First-principles data

molybdenum hexafluoride (MoF₆) (P-31m), under 2 GPa pressure; r²SCAN+D3(BJ) (remark: doubtful: two programs disagree under rev-vdW-DF2); mean atomic volume: 12 Å³/atom [experiment: MoF6 (Pnma) at ambient pressure: volume = 14.84 Å³/atom (diffraction)]